Computed values

Formula	Symmetry	System	Functional	Result	experimental value
lanthanum bismuth iron oxide LaBiFe2O6	R3, rhombohedral	-	r2SCAN	calculated density 7.53 g/cm3; decomposition energy (negative if stable) 15 meV per atom; E_coh 5.38 eV/atom	-
Nb3C3Sb	Cm, monoclinic	-	r2SCAN	calculated density 7.49 g/cm3; decomposition energy (negative if stable) 474 meV per atom; E_coh 6.46 eV/atom; DOS at the Fermi level 0.41 per eV per atom	-
Ga2GeTe4	P1, triclinic	-	r2SCAN+rVV10	total magnetic moment per atom 0.00 μB/atom	-
calcium nitride CaN2	Cmcm, orthorhombic	-	r2SCAN	cell volume per atom 14.3 Å^3/atom	-
copper tantalum oxide Cu2TaO4	I41/amd, tetragonal	-	r2SCAN	total magnetic moment per atom 0.14 μB/atom	-
magnesium indium oxide Mg2InO4	Cm, monoclinic	-	r2SCAN	enthalpy of formation -2.26 eV/atom	-
Na2CdSiO4	I-42m, tetragonal	-	r2SCAN	bulk modulus B0 86 GPa	-
ZrAu2AsP	P21/m, monoclinic	-	r2SCAN+rVV10	total magnetic moment per atom 0.00 μB/atom	-
CaFe2(CO3)4	R-3, rhombohedral	-	r2SCAN+U	calculated band gap Eg 2.39 eV	-
chromium gallium germanide Cr2GaGe	P4/mmm, tetragonal	-	r2SCAN	largest local moment 3.47 μB; saturation magnetic polarisation Js 0.00 T; magnitude of the spin polarisation P at the Fermi energy 0.00 %	-
AlMo3N5	Cmcm	-	r2SCAN	cell volume per atom 10.1 Å^3/atom	-
Mg2Si2(BF4)3F9	P3	-	HSE06	calculated direct band gap 9.32 eV	-
sodium rhodium niobium oxide NaRh2NbO6	P212121, orthorhombic	-	r2SCAN	enthalpy of formation -1.76 eV/atom	-
tantalum cobalt arsenide TaCo2As3	Cmcm, orthorhombic	-	r2SCAN+rVV10	largest local moment 1.44 μB; saturation magnetic polarisation Js 0.27 T; magnitude of the spin polarisation P at the Fermi energy 1 %; ferromagnetic stabilization energy relative to the lowest competing magnetic order 7 meV per magnetic atom	-
TiTaCr intermetallic	P4122, tetragonal	-	r2SCAN	largest local moment 1.78 μB; saturation magnetic polarisation Js 0.00 T; magnitude of the spin polarisation P at the Fermi energy 0.00 %; ferromagnetic stabilization energy relative to the lowest competing magnetic order -76 meV per magnetic atom	-
PbHf2O2	I4/mmm	(001) surface	r2SCAN	work function Φ 5.12 eV	-
K3OsNb2O9	Cmcm	-	r2SCAN	shear elastic modulus 124 GPa; Young modulus 309 GPa	-
gadolinium molybdenum oxide Gd2MoO5	P63/mmc, hexagonal	-	r2SCAN	calculated density 8.02 g/cm3; decomposition energy (negative if stable) 266 meV per atom; E_coh 6.41 eV/atom	-
chromium aluminum carbide CrAl3C3	R3m, rhombohedral	-	PBEsol	enthalpy of formation 0.10 eV/atom	-
Ge2MoS7	Pc, monoclinic	-	r2SCAN+rVV10	enthalpy of formation -0.50 eV/atom	-
vanadium selenide V3Se5	P21/m, monoclinic	-	r2SCAN+rVV10	calculated density 5.55 g/cm3; decomposition energy (negative if stable) 62 meV per atom; E_coh 4.44 eV/atom	-
cobalt palladium germanide CoPd3Ge2	P-62m, hexagonal	compare: mixture	LDA	V_LDA 13.57 Å^3/atom; LDA formation energy -0.435 eV/atom; maximum local magnetic moment (LDA) 0.00 μB	-
SiP2O7	P63/m	-	HSE06	enthalpy of formation -2.42 eV/atom	-
copper niobium oxide CuNbO4	P21/c, monoclinic	-	r2SCAN	calculated density 4.78 g/cm3; decomposition energy (negative if stable) 68 meV per atom; E_coh 5.49 eV/atom	-
Cu2MoO4F2	Pbcn, orthorhombic	-	r2SCAN	largest local moment 0.69 μB; saturation magnetic polarisation Js 0.00 T; ferromagnetic stabilization energy relative to the lowest competing magnetic order -22.4 meV per magnetic atom	-
Mg4Co8Si16O39(CN)F9	P1, triclinic	-	r2SCAN+U+rVV10	calculated band gap Eg 3.46 eV	-
BiVO4	C2221	-	r2SCAN	total magnetic moment per atom 0.00 μB/atom	-
tantalum bismuth oxide Ta2Bi2O	Cmmm, orthorhombic	-	r2SCAN+rVV10	cell volume per atom 25.4 Å^3/atom	-
YFe5 intermetallic	I4mm, tetragonal	-	r2SCAN	cell volume per atom 14.7 Å^3/atom	YFe5 (P6/mmm): volume = 13.90 Å³/atom (diffraction)
Cu6FeSbO8	C2/m, monoclinic	-	r2SCAN+U	enthalpy of formation -0.98 eV/atom	-
chromium hafnium titanium oxide CrHfTiO7	P-1, triclinic	-	r2SCAN+rVV10	enthalpy of formation -2.85 eV/atom	-
ZnAlN	P63/mmc	-	r2SCAN	cell volume per atom 12.7 Å^3/atom	-